First-principles data

## RhSn (Pm-3m, no. 221)
HSEsol results
remark: doubtful: it includes the strain energy of another functional's geometry
total-energy difference E − E_P213: 165.6 meV per atom

## MoRu3Ni2 (Amm2), -1% uniaxial strain along [100]
PBEsol results
V/N: 12.7 Å^3/atom

## NbW2Se2Te4 (P3m1, no. 156)
rVV10 results
average DOS within approximately ±0.2 eV of the Fermi level: 0.517 states/eV per atom

## SiSe2 (P-3m1, no. 164), +0.75% equibiaxial strain in (0001)
rVV10 results
m_e*: 0.29 m_0

## Hf2VS2Se4 (P-3m1)
rVV10 results
c13: 15.34 GPa
c33: 42.94 GPa
c44: 12.16 GPa
max. atomic spin moment m_s: 1.260 Bohr magnetons
Voigt-Reuss-Hill Poisson ratio ν_VRH: 0.255

## TaMnIr2 (P4/mmm, no. 123), spin spiral with a rotation angle of 120°
BLYP results
max. atomic spin moment m_s: 2.678 Bohr magnetons

## Si20H46N2O2Zn2 (P-1)
mBEEF results
calculated E_g: 3.68 eV

## Ti2RuNi2Si5 (P4/mmm, no. 123)
PBEsol results
V/N: 12.6 Å^3/atom

## In3GaTe4 (Pmmm, no. 47), -2.4% strain applied along the [010] axis
PBEsol results
V/N: 27.8 Å^3/atom

## Ge7Si5 (Pm, no. 6)
LDA results
remark: doubtful
m_e*: 0.26 m_0

## MnFe2PtNi2 (P4mm, no. 99), +2% equibiaxial strain in (001)
SCAN+rVV10 results
remark: doubtful
average DOS within approximately ±0.4 eV of the Fermi level: 0.658 states/eV per atom
max. atomic spin moment m_s: 3.755 Bohr magnetons

## SrVF6 (Fm-3m, no. 225), with the lattice vectors of SrMoF6
PBEsol results
magnetic moment per atom: 0.12 μB per atom

## LaCuInGa2 (Imm2)
r2SCAN results
formation enthalpy: -0.56 eV per atom

## RuCo4Al5 (Cmmm, no. 65), (001) plane strained biaxially by -2.4%, remaining dimensions unchanged
r2SCAN results
mean NN distance: 2.408 Å
distance from ruthenium to the closest atom in its first coordination shell: 2.439 Å
longest Ru bond length in the first coordination shell: 2.481 Å

## fergusonite LaNbO4 (C2/c, no. 15), shear strain of +2.25% between the [100] and [010] directions
DSH results
calculated E_g: 6.71 eV
measured: unstrained LaNbO4 (monoclinic fergusonite, C2/c): band gap 4.35 eV (powder, UV-vis diffuse reflectance)

## Ba2GdMoO6 (P-1, no. 2)
PBE+U results
formation enthalpy: -3.08 eV per atom

## SnWS2Se2 (C2/m, no. 12)
HSE06 results
average DOS within approximately ±0.2 eV of the Fermi level: 0.294 states/eV per atom

## C4H6N2S2Pb (Pmmn)
r²SCAN+rVV10+SOC results
remark: doubtful
m_e*: 0.67 m_0

## CsRbNaYCl6 (F-43m, no. 216), -1.6% equibiaxial strain in (001)
PBEsol results
volumetric mass density: 3.097 g/cm^3
mean NN distance: 2.813 Å
distance from rubidium to the closest atom in its first coordination shell: 3.691 Å
longest Rb bond length in the first coordination shell: 3.735 Å
strain component in the direction normal to (001): 0.716 %

## La4Zn3 (R-3, no. 148)
SOGGA results
remark: doubtful: it includes the strain energy of another functional's geometry
formation enthalpy: -0.18 eV per atom

## Ta2Si (I4/mcm, no. 140), +1.6% strain applied along the [100] axis
r2SCAN results
calculated E_g: 0.00 eV
measured: unstrained Ta2Si (I4/mcm): band gap 0 eV (metallic, no gap)

## InAl4BN6 (Cm, no. 8)
r2SCAN results
m_e*: 0.32 m_0

## RuIn3 (P42/mnm), +3% biaxial strain in the (110) plane
PET-OMat-S+D3(BJ) (machine-learned potential) results
V/N: 23.2 Å^3/atom

## Sn3SiS4Se4 (P2/m, no. 10), (100) plane strained biaxially by +1.5%, remaining dimensions unchanged
HLE17 results
reciprocal of the direction-averaged inverse hole effective mass: 1.767 m_0